{"formula": "Fe4W2O9", "sg": "Cc, no. 9", "xc": "r2SCAN+U", "remark": "the magnetic order is undecided", "largest atomic magnetic moment [μB]": 3.37, "μ_0M [T]": 0.00, "energy gain of the FM state over the most stable alternative spin configuration [meV per magnetic atom]": -31}
{"formula": "cryolite-type Na3CuF6", "xc": "DFT (r2SCAN)", "remark": "the magnetic order is undecided", "largest atomic magnetic moment [μB]": 1.22, "μ_0M [T]": 0.20, "energy gain of the FM state over the most stable alternative spin configuration [meV per magnetic atom]": 0.0}
{"formula": "MnCuAs", "sg": "P4/nmm, no. 129", "experimental value": "MnCuAs (tetragonal Cu2Sb type, P4/nmm): ordered moment 3.6 μB (film, for Mn, 300 K, neutron diffraction)", "xc": "DFT (r2SCAN)", "largest atomic magnetic moment [μB]": 3.90, "μ_0M [T]": 0.00, "energy gain of the FM state over the most stable alternative spin configuration [meV per magnetic atom]": -350}
{"formula": "La4NiMn3O12", "sg": "R-3", "xc": "r2SCAN+U", "largest atomic magnetic moment [μB]": 3.81, "μ_0M [T]": 0.64, "energy gain of the FM state over the most stable alternative spin configuration [meV per magnetic atom]": 20}
{"formula": "AlB8", "sg": "Pm, no. 6", "xc": "DFT (r2SCAN)", "remark": "the magnetic order is undecided", "largest atomic magnetic moment [μB]": 0.11, "μ_0M [T]": 0.02, "magnitude of the spin polarization at the Fermi level [%]": 16}
{"formula": "Mg6CoRu3", "sg": "R32, no. 155", "xc": "DFT (r2SCAN)", "largest atomic magnetic moment [μB]": 1.80, "μ_0M [T]": 0.00, "magnitude of the spin polarization at the Fermi level [%]": 0.00, "energy gain of the FM state over the most stable alternative spin configuration [meV per magnetic atom]": -6}
{"formula": "Np2Pt2Bi", "sg": "P4/mbm, no. 127", "xc": "DFT (r2SCAN)", "largest atomic magnetic moment [μB]": 3.63, "μ_0M [T]": 0.00, "magnitude of the spin polarization at the Fermi level [%]": 0.00, "energy gain of the FM state over the most stable alternative spin configuration [meV per magnetic atom]": -19}
{"formula": "TiMnAuP", "sg": "Pm, no. 6", "xc": "r2SCAN+rVV10", "largest atomic magnetic moment [μB]": 4.19, "μ_0M [T]": 0.00, "magnitude of the spin polarization at the Fermi level [%]": 1, "energy gain of the FM state over the most stable alternative spin configuration [meV per magnetic atom]": -119}
{"formula": "Al2IrO5", "sg": "C2/m", "xc": "DFT (r2SCAN)", "largest atomic magnetic moment [μB]": 0.41, "μ_0M [T]": 0.00, "energy gain of the FM state over the most stable alternative spin configuration [meV per magnetic atom]": -38}
{"formula": "Cu2ZnFeAl3Te8", "sg": "P-42_1m, no. 113", "xc": "r2SCAN+rVV10", "largest atomic magnetic moment [μB]": 3.42, "μ_0M [T]": 0.00, "energy gain of the FM state over the most stable alternative spin configuration [meV per magnetic atom]": -393}
{"formula": "MnRh2O5H", "sg": "P6_3/mmc, no. 194", "xc": "DFT (r2SCAN)", "remark": "the magnetic order is undecided", "largest atomic magnetic moment [μB]": 2.91, "μ_0M [T]": 0.00}
{"formula": "Zn3AlCrN4", "sg": "P2_1/c, no. 14", "xc": "DFT (r2SCAN)", "largest atomic magnetic moment [μB]": 2.53, "energy gain of the FM state over the most stable alternative spin configuration [meV per magnetic atom]": -3}
{"formula": "ScNbF7", "sg": "Imm2, no. 44", "xc": "r2SCAN+rVV10", "largest atomic magnetic moment [μB]": 0.50, "μ_0M [T]": 0.00, "energy gain of the FM state over the most stable alternative spin configuration [meV per magnetic atom]": -6}
{"formula": "NaMn2P2", "sg": "P-3m1, no. 164", "xc": "DFT (r2SCAN)", "largest atomic magnetic moment [μB]": 3.57, "μ_0M [T]": 0.00, "magnitude of the spin polarization at the Fermi level [%]": 0.00, "energy gain of the FM state over the most stable alternative spin configuration [meV per magnetic atom]": -265}
{"formula": "Cu2BeO4", "sg": "Fd-3m, no. 227", "xc": "DFT (r2SCAN)", "largest atomic magnetic moment [μB]": 1.03, "μ_0M [T]": 0.77, "energy gain of the FM state over the most stable alternative spin configuration [meV per magnetic atom]": 3}
{"formula": "Tb6OsO12", "sg": "R-3", "xc": "DFT (r2SCAN)", "remark": "4f moments left out; the magnetic order is undecided", "largest atomic magnetic moment [μB]": 0.91, "μ_0M [T]": 0.09, "energy gain of the FM state over the most stable alternative spin configuration [meV per magnetic atom]": 0.0}
{"formula": "CsBeVS3", "sg": "C2/m", "xc": "DFT (r2SCAN)", "remark": "the magnetic order is undecided", "largest atomic magnetic moment [μB]": 1.73, "μ_0M [T]": 0.18, "energy gain of the FM state over the most stable alternative spin configuration [meV per magnetic atom]": 0.0}
{"formula": "BaFe2TiO6", "sg": "R3m, no. 160", "xc": "r2SCAN+U", "largest atomic magnetic moment [μB]": 3.95, "μ_0M [T]": 0.12, "energy gain of the FM state over the most stable alternative spin configuration [meV per magnetic atom]": -139}
{"formula": "BiIr2O6", "sg": "P-31m", "xc": "DFT (r2SCAN)", "largest atomic magnetic moment [μB]": 0.55, "μ_0M [T]": 0.00, "energy gain of the FM state over the most stable alternative spin configuration [meV per magnetic atom]": -24}
{"formula": "CsFe(O2)2", "sg": "I4_1/a, no. 88", "xc": "r2SCAN+U", "largest atomic magnetic moment [μB]": 3.77, "μ_0M [T]": 0.00, "energy gain of the FM state over the most stable alternative spin configuration [meV per magnetic atom]": -131}
{"formula": "NiIr2O5", "sg": "C2/c, no. 15", "xc": "r2SCAN+U", "remark": "the magnetic order is undecided", "largest atomic magnetic moment [μB]": 1.66, "μ_0M [T]": 0.26, "magnitude of the spin polarization at the Fermi level [%]": 65, "energy gain of the FM state over the most stable alternative spin configuration [meV per magnetic atom]": 2}
{"formula": "Co3Si4O10F2", "sg": "P-1, no. 2", "xc": "r2SCAN+U+rVV10", "remark": "the magnetic order is undecided", "largest atomic magnetic moment [μB]": 2.63, "μ_0M [T]": 0.47, "energy gain of the FM state over the most stable alternative spin configuration [meV per magnetic atom]": 0.0}
{"formula": "CaMnAl2O6", "sg": "P2_1/c, no. 14", "xc": "r2SCAN+U", "largest atomic magnetic moment [μB]": 2.66, "μ_0M [T]": 0.00, "energy gain of the FM state over the most stable alternative spin configuration [meV per magnetic atom]": -3}
{"formula": "Cr5Co7Ga4", "sg": "P-43m", "xc": "DFT (r2SCAN)", "largest atomic magnetic moment [μB]": 2.59, "μ_0M [T]": 0.58, "magnitude of the spin polarization at the Fermi level [%]": 79}